DFT results

* Ruddlesden–Popper Sr3Ti2O7 (I4/mmm), +0.75% shear strain between [100] and [001]: DFT-PBEsol E_strained − E_unstrained 0.178 meV/atom, shear stress τ 0.598 GPa
* TaCrC (P3m1), +1.5% biaxial strain in the (11-20) plane: DFT-PBEsol DOS near EF (about ±0.2 eV) 0.452 states/eV per atom, avg. Fermi velocity vF 3.859 10⁵ m/s, E_strained − E_unstrained 8.895 meV/atom, direction-averaged in-plane stress σip (positive for tension) 7.907 GPa
* LaBiO4 (C2/c): DFT-r2SCAN (remark: without LO-TO splitting) highest phonon wavenumber at q = 0 (without LO–TO splitting) 625 cm⁻¹
* rock-salt CrC, (110)-plane biaxial strain: +1.6%: DFT-PBEsol DOS near EF (about ±0.2 eV) 1.095 states/eV per atom, avg. Fermi velocity vF 2.675 10⁵ m/s, spin polarization P close to the Fermi level 41.71 %, largest local spin magnetic moment μ_spin 0.829 Bohr magnetons, E_strained − E_unstrained 6.908 meV/atom, direction-averaged in-plane stress σip (positive for tension) 7.775 GPa
* HfNbV2C4 (Cmmm): PET-MAD-S 1.6 (machine-learned potential) Hill-averaged shear modulus GH 155.3 GPa, E_Hill 387.2 GPa, ν (Hill average) 0.247, polycrystalline longitudinal sound velocity 7.463 km s⁻¹, vt (polycrystal) 4.327 km s⁻¹, Debye temperature from elastic constants 652.0 K
* zinc-blende SiGe (F-43m), +2.4% biaxial strain in (110), no Poisson relaxation: DFT-r2SCAN (remark: without LO-TO splitting) highest phonon wavenumber at q = 0 (without LO–TO splitting) 402 cm⁻¹; vs measured: Si0.5Ge0.5 (diamond-type random alloy, Fd-3m): highest zone-centre phonon = 490 cm⁻¹ (film, 300 K, Raman scattering)
* In3Ga2Al2As7 (R3m): DFT-r2SCAN direction-averaged hole mass mh (harmonic mean) 0.122 m₀
* TaAl (P-6m2): SG4 DOS near EF (about ±0.2 eV) 0.482 states/eV per atom, avg. Fermi velocity vF 5.968 10⁵ m/s